{"compound": "ZnCaO2", "space_group": "I41/amd, #141", "method": "SCAN", "theoretical smallest direct gap [eV]": 3.557}
{"compound": "SiO2", "space_group": "Cc, #9", "system": "+1.6% biaxial strain in the (010) plane", "expt.": "unstrained SiO2 (P42/mnm): optical gap 8.75 eV (single crystal, 290 K, optical absorption threshold)", "method": "DFT-r2SCAN", "theoretical smallest direct gap [eV]": 6.257}
{"compound": "SnMgP2", "space_group": "I-42d, #122", "method": "DFT-r2SCAN", "theoretical smallest direct gap [eV]": 1.763}
{"compound": "PbBa4O5", "space_group": "I4, #79", "system": "+2% biaxial strain in the (001) plane", "method": "DFT-HSE06", "theoretical smallest direct gap [eV]": 3.916}
{"compound": "Ca2CO4", "space_group": "Pnma, #62", "system": "on the lattice of Ca2SiO4", "method": "RS-DDH", "theoretical smallest direct gap [eV]": 6.598}
{"compound": "Bi2O3", "space_group": "R-3c, #167", "expt.": "Bi2O3 (β, tetragonal, P-421c): band gap 2.58 eV", "method": "DFT-HSE06", "theoretical smallest direct gap [eV]": 3.617}
{"compound": "HgCd2S3", "space_group": "P63mc, #186", "method": "vdW-DF-cx", "theoretical smallest direct gap [eV]": 0.575}
{"compound": "InGa3AlAs2Sb3", "space_group": "Cm", "system": "at 4.5 GPa", "method": "TASK", "theoretical smallest direct gap [eV]": 1.375}
{"compound": "LaAsO4", "space_group": "I41/a", "method": "rMS-RPBEl", "theoretical smallest direct gap [eV]": 4.253}
{"compound": "TiHfGe2C4", "space_group": "P3m1, #156", "system": "on the lattice of HfTiSi2C4", "method": "DFT-r2SCAN", "theoretical smallest direct gap [eV]": 1.468}
{"compound": "AcNaSbH", "space_group": "P-6m2, #187", "system": "-1% uniaxial strain along [0001]", "method": "r2SCAN+SOC", "theoretical smallest direct gap [eV]": 0.895}
{"compound": "Bi4As2Se3", "space_group": "P-3m1", "system": "-3% uniaxial strain along [1-100]", "method": "mTASK", "theoretical smallest direct gap [eV]": 1.066}